Simulation summary

At the DFT-HSE06 level, TiV2Ga4 (space group I4/mmm) (remark: without LO-TO splitting) shows a top optical phonon of 330 cm-1. According to PET-OMat-S (machine-learned potential), Ca₂Pt₃Au (space group R3̄m) (remark: without LO-TO splitting) has a top optical phonon of 204 cm-1. According to HSE06+D3(BJ), ZrSn₂S₆ (space group R3̄) (remark: without LO-TO splitting) has a top optical phonon of 350 cm-1. At the rVV10 level, ScGe2InSe5 (space group P3m1) (on the lattice of ScGe2BiSe5) (remark: without LO-TO splitting) shows a top optical phonon of 250 cm-1. At the DFT-r2SCAN level, NiCu₂Pt (space group P4/mmm) (remark: without LO-TO splitting) shows a top optical phonon of 250 cm-1. At the DFT-HSE06 level, wolframite-type GaTaO₄ ((001)-plane biaxial strain: -1.2%) (remark: without LO-TO splitting) shows a top optical phonon of 867 cm-1. At the DFT-PBEsol level, NiGeO3 (space group R3c) (on the lattice of NiSnO3) (remark: without LO-TO splitting) shows a top optical phonon of 530 cm-1. According to DFT-PBEsol, PbSnSSe (space group R3m) (remark: without LO-TO splitting) has a top optical phonon of 186 cm-1. At the SevenNet-0 (machine-learned potential) level, ordered In₀.₇₅Ga₀.₂₅P₀.₅Sb₀.₅ (space group R3m) ((0001)-plane biaxial strain: +1.2%) (remark: without LO-TO splitting) shows a top optical phonon of 337 cm-1. At the r2SCAN+D3(BJ) level, Hf₂SnS₄Se₂ (space group P3̄m1) (+5.4% shear deformation between [0001] and [11̄00]) (remark: without LO-TO splitting) shows a top optical phonon of 325 cm-1. At the DFT-HSE06 level, ThSiSe (space group I4/mmm) (+1.5% shear strain between [110] and [001]) (remark: without LO-TO splitting) shows a top optical phonon of 326 cm-1. According to Stillinger-Weber (force field), ordered Cd₀.₈Zn₀.₂Te (space group R3m) (remark: without LO-TO splitting) has a top optical phonon of 260 cm-1. According to DFT-PBEsol, Mg2Rh4AlSi (space group P4/mmm) (remark: without LO-TO splitting) has a top optical phonon of 401 cm-1. According to DFT-PBEsol, ordered AgScS₁.₅Se₀.₅ (space group C2) (ε_biax = +2% in the (001) plane, all other strains zero) (remark: without LO-TO splitting) has a top optical phonon of 331 cm-1. At the DFT-r2SCAN level, BaAg₂TiF₈ (space group P2/m) ((100)-plane biaxial strain: -0.75%) (remark: without LO-TO splitting) shows a top optical phonon of 591 cm-1. At the DFT-r2SCAN level, Ba₂SrNP (space group P4/mmm) (remark: without LO-TO splitting) shows a top optical phonon of 171 cm-1. At the DFT-r2SCAN level, CaInGaTe₂S₂ (space group P1) (remark: without LO-TO splitting) shows a top optical phonon of 345 cm-1. At the DFT-PBEsol level, MgCd₂S₂Se (space group I4̄m2) (remark: without LO-TO splitting) shows a top optical phonon of 336 cm-1. According to PET-OMAD-S (machine-learned potential), Au₂AgZn (space group Pm) (remark: without LO-TO splitting) has a top optical phonon of 195 cm-1. At the DFT-r2SCAN level, CrMoSi₄C₆ (space group P3m1) (remark: without LO-TO splitting) shows a top optical phonon of 813 cm-1. According to DFT-PBEsol, Cs2ZnCl4 (space group I4/mmm) (remark: without LO-TO splitting) has a top optical phonon of 230 cm-1. At the r2SCAN+D3(BJ) level, β-SeO₂ (remark: without LO-TO splitting) shows a top optical phonon of 933 cm-1. According to r2SCAN+D3(BJ), OsOI₂ (space group Immm) (remark: without LO-TO splitting) has a top optical phonon of 774 cm-1. According to DFT-PBEsol, MgMn₂P₂ (space group P3̄m1) (remark: without LO-TO splitting) has a top optical phonon of 443 cm-1. At the DFT-PBEsol level, SrZrO3 (space group Pnma) (+2.25% shear strain between [010] and [100]) (remark: without LO-TO splitting) shows a top optical phonon of 776 cm-1. According to DFT-HSE06, RuIr5 (space group Cmmm) (+3% biaxial strain in the (001) plane) (remark: without LO-TO splitting) has a top optical phonon of 205 cm-1. At the DFT-HSE06 level, RbK₂TlBr₄ (space group P2/m) (in the unit cell of RbK₂TlCl₄) (remark: without LO-TO splitting) shows a top optical phonon of 154 cm-1. At the DFT-r2SCAN level, ordered Hf₀.₅Zr₀.₅GeO₄ (space group I4̄m2) ((100)-plane biaxial strain: +0.8%) (remark: without LO-TO splitting) shows a top optical phonon of 902 cm-1. According to PET-MAD-S 1.6 (machine-learned potential), Nb₂Pt (space group I4/mcm) (ε_biax = +1.6% in the (001) plane, all other strains zero) (remark: without LO-TO splitting) has a top optical phonon of 253 cm-1. At the EAM (force field) level, TiFe₂Co₂Au (space group Imm2) ((001)-plane biaxial strain: -1%) (remark: without LO-TO splitting) shows a top optical phonon of 427 cm-1. At the DFT-r2SCAN level, anatase (TiO₂) (remark: without LO-TO splitting) shows a top optical phonon of 631 cm-1. Experimentally, TiO2 (I41/amd) has a highest zone-centre phonon of 639 cm⁻¹ (anatase, powder, Raman). According to DFT-r2SCAN, Ge (space group P2₁/m) (remark: without LO-TO splitting) has a top optical phonon of 317 cm-1. Measurements on Ge (diamond, Fd-3m) find a highest zone-centre phonon of 300.7 cm⁻¹ (single crystal, 298 K, Raman scattering).